{"compound": "rhombohedral TlYS₂", "space_group": "R3̄m, #166", "system": "neutral point defect Y_Tl, 28-atom simulation cell, with respect to the elemental phases", "method": "DFT-LDA", "remark": "doubtful: it includes the strain energy of another functional's geometry", "formation energy [eV]": -0.27}
{"compound": "Hf₂Si", "system": "thin (101)-oriented layer, thickness ≈ 10 Å", "method": "GGA-PBE", "N(E) within ~0.2 eV of E_F [states/eV per atom]": 0.609}
{"compound": "cubic Li₃SrGaTe₄", "space_group": "P4̄3m, #215", "system": "neutral point defect Ga_Te, 36-atom supercell", "method": "GGA-PBEsol", "remark": "doubtful", "total magnetization of the cell [Bohr magnetons]": 0.018, "largest local spin magnetic moment μ_spin [Bohr magnetons]": 0.001}
{"compound": "fcc Ni", "system": "(001) surface plane, 5.3 Å thick layer", "method": "vdW-DF-cx", "N(E) within ~0.2 eV of E_F [states/eV per atom]": 1.711, "degree of spin polarisation around E_F [%]": -78.02, "largest local spin magnetic moment μ_spin [Bohr magnetons]": 0.734}
{"compound": "anti-CdCl2-type Cs2O", "space_group": "R-3m", "system": "(11-20) surface, 8.2 Å film", "method": "SCAN", "remark": "doubtful: it includes the strain energy of another functional's geometry", "surface formation energy [J/m2]": 0.22}
{"compound": "L12 AuCu3", "space_group": "Pm-3m", "system": "(111) surface, 8.7 Å film", "method": "EAM (force field)", "surface formation energy [J/m2]": 1.31}
{"compound": "trigonal GeS₂", "space_group": "P3₂21, #154", "method": "PET-OMAD-S+D3(BJ) (machine-learned potential)", "formation energy per atom [eV per atom]": -0.38, "expt.": "GeS2 (P21/c): formation enthalpy = -125 kJ/mol (at 298 K, by fluorine bomb calorimetry)"}
{"compound": "rhombohedral CdZnSn₂O₆", "space_group": "R3, #146", "method": "r²SCAN", "formation energy per atom [eV per atom]": -1.67}
{"compound": "orthorhombic Ca₂BiNbO₆", "space_group": "Amm2, #38", "system": "point defect La_Ca, 1/8 substitution", "method": "r2SCAN+rVV10", "remark": "doubtful: it includes the strain energy of another functional's geometry", "energy of substitution [eV]": -0.29}
{"compound": "Ta3SbO10", "space_group": "Pm", "system": "neutral O vacancy (site 6 of 10), 28-atom cell, from the pure elements", "method": "AM05", "remark": "doubtful: it includes the strain energy of another functional's geometry", "formation energy [eV]": 3.41}
{"compound": "rhombohedral In₂Ga₂AlAs₅", "space_group": "R3m, #160", "method": "SevenNet-l3i5 (machine-learned potential)", "frequency of the lowest Γ-point optical mode (negative values denote imaginary frequencies) [cm⁻¹]": 36.21}
{"compound": "Li2F", "space_group": "P-3m1", "system": "(11-20) surface, 5.8 Å film", "method": "GGA-PBEsol", "surface formation energy [J/m2]": 0.60}
{"compound": "tetragonal PdNiGe", "space_group": "P4/nmm, #129", "system": "(001) surface plane, 18.6 Å thick layer", "method": "GGA-PBE", "remark": "doubtful: it includes the strain energy of another functional's geometry", "surface formation energy [J/m2]": 0.99}
{"compound": "orthorhombic La₂HgPbSi₂", "space_group": "Imm2, #44", "system": "(010) surface plane, 6.8 Å thick layer", "method": "DFT-LDA", "WF [eV]": 3.39}
{"compound": "orthorhombic Y₃Ru", "space_group": "Pnma, #62", "system": "(010) surface plane, 4.5 Å thick layer", "method": "r²SCAN", "WF [eV]": 2.77}
{"compound": "tetragonal Ta₃Mo₃N₄", "space_group": "P4mm, #99", "method": "GGA-PBE", "a [angstrom]": 3.044, "c-axis lattice parameter [angstrom]": 12.65, "density [g/cm3]": 12.56, "⟨d_NN⟩ [angstrom]": 2.177, "shortest nearest-neighbor distance [angstrom]": 2.134}
{"compound": "SiGe", "space_group": "P63/mmc", "system": "neutral Ge-on-Si antisite, 32-atom cell", "method": "GFN1-xTB (tight binding)", "calculated highest occupied to lowest unoccupied eigenvalue gap [eV]": 0.146}
{"compound": "orthorhombic CuAl₂", "space_group": "Cmmm, #65", "method": "PET-OMAD-S (machine-learned potential)", "average volume per atom [A^3/atom]": 14.1, "expt.": "CuAl2 (I4/mcm): volume = 14.96 Å³/atom (diffraction)"}
{"compound": "tetragonal La₂GaAlO₆", "space_group": "I4/m, #87", "system": "(100) surface plane, 10.8 Å thick layer", "method": "DFT-LDA", "E_vac − E_CBM [eV]": 3.27}
{"compound": "Cd2Zn3S3Se2", "space_group": "R3m", "method": "PET-OMat-S (machine-learned potential)", "compression modulus [GPa]": 55}
{"compound": "SnSi4", "space_group": "Cm", "system": "neutral Si vacancy (site 7 of 8), 30-atom cell, Si-rich", "method": "SevenNet-l3i5 (machine-learned potential)", "formation energy [eV]": 1.27}
{"compound": "InAlN2", "space_group": "Pmn21", "system": "(100) surface, 4.9 Å film", "method": "HSE06@PBE", "E_vac − E_CBM [eV]": 4.16}
{"compound": "monoclinic Pd₂Ni₅", "space_group": "C2/m, #12", "method": "MEAM (force field)", "modulus of rigidity (Hill average) [GPa]": 70.35, "aggregate Young's modulus Y (VRH) [GPa]": 187.5}
{"compound": "cubic Ba₄ZrTi₃O₁₂", "space_group": "Im3̄m, #229", "method": "r2SCAN+D3(BJ)-ATM", "remark": "doubtful: the cell and its end members may not have kept one structure", "formation energy referenced to the Pm3̄m phases of BaTiO₃ and BaZrO₃ [meV/atom]": 5.965}
{"compound": "rock-salt TiN", "space_group": "Fm3̄m, #225", "system": "(110) surface plane, 7.5 Å thick layer", "method": "GGA-PBE", "⟨d_NN⟩ [angstrom]": 2.029, "vertical distance between the film's topmost and bottommost nuclei [angstrom]": 5.936, "shortest nearest-neighbor distance [angstrom]": 1.984}
{"compound": "monoclinic In₂AlGa₃N₆", "space_group": "Cm, #8", "method": "GGA-PBE", "hole effective mass m_h* harmonically averaged over directions [m0]": 0.342, "formation energy referenced to the Cm phases of InAl₂N₃ and InGa₂N₃ [meV/atom]": 4.120}
{"compound": "Hf2S2SeTe", "space_group": "Pm", "method": "PBE+D3(BJ)", "avg. interlayer spacing [angstrom]": 6.135}
{"compound": "cubic Cs₂CaHgF₆", "space_group": "Fm3̄m, #225", "method": "PW91", "average volume per atom [A^3/atom]": 19.5}
{"compound": "orthorhombic CdZnAs₄", "space_group": "F222, #22", "system": "point defect Ge_As, 1/16 substitution", "method": "r²SCAN", "a [angstrom]": 4.558, "lattice parameter b [angstrom]": 10.87, "c-axis lattice parameter [angstrom]": 11.34, "average of the 4 shortest interatomic distances from the doping site [angstrom]": 2.537, "relative change in volume per atom [%]": 0.157}
{"compound": "hexagonal InAu₂Bi", "space_group": "P6̄m2, #187", "method": "SCAN", "N(E) within ~0.4 eV of E_F [states/eV per atom]": 0.353}
{"compound": "1T-TiSe₂", "space_group": "P3̄m1, #164", "system": "free-standing 2D crystal, N = 2 layers", "method": "PBE+D3(BJ)", "cleavage energy E_cl [J/m2]": 0.60}
{"compound": "tetragonal K₂BrCl", "space_group": "P4/mmm, #123", "system": "neutral point defect Liᵢ, 32-atom simulation cell, with respect to the elemental phases", "method": "GGA-PBE", "remark": "doubtful: it includes the strain energy of another functional's geometry", "formation energy [eV]": 1.79}